{"compound": "Sb2Te3", "space_group": "R-3m", "method": "PET-OMat-S+D3(BJ) (machine-learned potential)", "shear modulus (Hill average) [GPa]": 15.49, "Young's modulus (Hill average) [GPa]": 38.70, "elastic constant C11 [GPa]": 54.60, "elastic constant C12 [GPa]": 12.31, "elastic constant C13 [GPa]": 19.42, "elastic constant C33 [GPa]": 28.15, "experimental value": "shear modulus 18 GPa (polycrystal, 300 K, resonant ultrasound), Young's modulus 45 GPa (polycrystal, 300 K, resonant ultrasound)"}
{"compound": "Zn2SeTe", "space_group": "R3m", "method": "MACE-MPA-0 (machine-learned potential)", "shear modulus (Hill average) [GPa]": 22.08, "Young's modulus (Hill average) [GPa]": 57.53, "elastic constant C11 [GPa]": 84.74, "elastic constant C12 [GPa]": 34.98, "elastic constant C13 [GPa]": 27.35, "elastic constant C33 [GPa]": 89.16}
{"compound": "rock salt tin telluride", "space_group": "Fm-3m", "method": "DFT-PBEsol", "shear modulus (Hill average) [GPa]": 30.98, "Young's modulus (Hill average) [GPa]": 76.29, "elastic constant C11 [GPa]": 138.1, "elastic constant C12 [GPa]": 1.93, "elastic constant C44 [GPa]": 17.13, "Poisson's ratio (Hill average)": 0.231, "experimental value": "shear modulus 19.7 GPa (ultrasonic pulse echo), Young's modulus 51.2 GPa (ultrasonic pulse echo), C11 109.3 GPa (298 K), C12 7.5 GPa (298 K), C44 9.69 GPa (298 K), Poisson's ratio 0.267 (isotropic average of measured elastic constants)"}
{"compound": "ZrHfN2", "space_group": "P4/mmm", "method": "PET-MAD-S 1.6 (machine-learned potential)", "shear modulus (Hill average) [GPa]": 129.3, "Young's modulus (Hill average) [GPa]": 323.9, "elastic constant C11 [GPa]": 379.7, "elastic constant C12 [GPa]": 199.1, "elastic constant C13 [GPa]": 75.79, "elastic constant C33 [GPa]": 504.4}
{"compound": "Sn4C3Ge", "space_group": "P-4m2", "method": "PET-OMAD-S (machine-learned potential)", "shear modulus (Hill average) [GPa]": 48.45, "Young's modulus (Hill average) [GPa]": 125.0, "elastic constant C11 [GPa]": 161.5, "elastic constant C12 [GPa]": 57.49, "elastic constant C13 [GPa]": 77.80, "elastic constant C33 [GPa]": 145.3}
{"compound": "GeSnSbCl", "space_group": "Amm2", "method": "PET-OMAD-S (machine-learned potential)", "shear modulus (Hill average) [GPa]": 20.54, "Young's modulus (Hill average) [GPa]": 54.66, "Poisson's ratio (Hill average)": 0.331, "longitudinal speed of sound in a polycrystal [km/s]": 3.680, "transverse speed of sound in a polycrystal [km/s]": 1.851, "elastic Debye temperature [K]": 213.8}
{"compound": "BaFe2SnO6", "space_group": "P4/mmm", "method": "PET-OMat-S (machine-learned potential)", "shear modulus (Hill average) [GPa]": 52.23, "Young's modulus (Hill average) [GPa]": 139.3, "elastic constant C11 [GPa]": 171.3, "elastic constant C12 [GPa]": 134.3, "elastic constant C13 [GPa]": 104.0, "elastic constant C33 [GPa]": 235.1}
{"compound": "TaV6N7", "space_group": "R-3", "method": "MACE-MPA-0 (machine-learned potential)", "shear modulus (Hill average) [GPa]": 68.51, "Young's modulus (Hill average) [GPa]": 186.4, "elastic constant C11 [GPa]": 314.5, "elastic constant C12 [GPa]": 169.4, "elastic constant C13 [GPa]": 183.3, "elastic constant C33 [GPa]": 299.8}
{"compound": "Ru2CoNi", "space_group": "P-6m2", "method": "SevenNet-0 (machine-learned potential)", "shear modulus (Hill average) [GPa]": 55.02, "Young's modulus (Hill average) [GPa]": 153.1, "elastic constant C11 [GPa]": 303.8, "elastic constant C12 [GPa]": 230.5, "elastic constant C13 [GPa]": 157.3, "elastic constant C33 [GPa]": 405.1}
{"compound": "W2GeSi3", "space_group": "C2/m", "method": "SevenNet-0 (machine-learned potential)", "shear modulus (Hill average) [GPa]": 58.96, "Young's modulus (Hill average) [GPa]": 160.4}
{"compound": "Al2NP", "space_group": "P3m1", "method": "DFT (r2SCAN)", "shear modulus (Hill average) [GPa]": 67.88, "Young's modulus (Hill average) [GPa]": 171.8, "elastic constant C11 [GPa]": 209.4, "elastic constant C12 [GPa]": 74.77, "elastic constant C13 [GPa]": 64.84, "elastic constant C33 [GPa]": 276.2}
{"compound": "IrRhAl2", "space_group": "P4/mmm", "method": "MACE-MPA-0 (machine-learned potential)", "shear modulus (Hill average) [GPa]": 108.1, "Young's modulus (Hill average) [GPa]": 280.5, "elastic constant C11 [GPa]": 352.5, "elastic constant C12 [GPa]": 168.9, "elastic constant C13 [GPa]": 175.0, "elastic constant C33 [GPa]": 332.3}
{"compound": "beta-HgS", "space_group": "F-43m", "method": "DFT-PBEsol", "shear modulus (Hill average) [GPa]": 15.77, "Young's modulus (Hill average) [GPa]": 43.51, "elastic constant C11 [GPa]": 71.12, "elastic constant C12 [GPa]": 54.84, "elastic constant C44 [GPa]": 24.50, "Poisson's ratio (Hill average)": 0.380, "experimental value": "C11 81.3 GPa (β, 300 K), C12 62.2 GPa (cubic), C44 26.4 GPa (cubic)"}
{"compound": "wurtzite ZnO", "space_group": "P63mc", "method": "PET-MAD-S 1.6+D3(BJ) (machine-learned potential)", "shear modulus (Hill average) [GPa]": 39.95, "Young's modulus (Hill average) [GPa]": 110.2, "energy relative to the zinc blende structure [meV/atom]": -7.06, "Poisson's ratio (Hill average)": 0.379, "longitudinal speed of sound in a polycrystal [km/s]": 5.946, "transverse speed of sound in a polycrystal [km/s]": 2.629, "experimental value": "shear modulus 44.3 GPa, Young's modulus 124 GPa (298 K), Poisson's ratio 0.353 (wurtzite, single crystal, 298 K, Hill average from single-crystal constants, ultrasonic pulse), longitudinal speed of sound 6.4 km/s (300 K), transverse speed of sound 2.72 km/s"}
{"compound": "L12 AuCu3", "space_group": "Pm-3m", "method": "PET-OMAD-S (machine-learned potential)", "shear modulus (Hill average) [GPa]": 48.43, "Young's modulus (Hill average) [GPa]": 131.3, "elastic constant C11 [GPa]": 191.4, "elastic constant C12 [GPa]": 130.9, "elastic constant C44 [GPa]": 66.40, "Poisson's ratio (Hill average)": 0.355, "experimental value": "C11 187 GPa (L1_2, single crystal, 298 K), C12 135 GPa (L1_2, single crystal, 298 K), C44 66.3 GPa (fcc, single crystal, ordered); AuCu3 (fcc, Fm-3m): Young's modulus 114.74 GPa (polycrystal)"}
{"compound": "HfPtS2Se2", "space_group": "P2/m", "method": "MACE-MPA-0+D3(BJ) (machine-learned potential)", "shear modulus (Hill average) [GPa]": 18.67, "Young's modulus (Hill average) [GPa]": 49.05}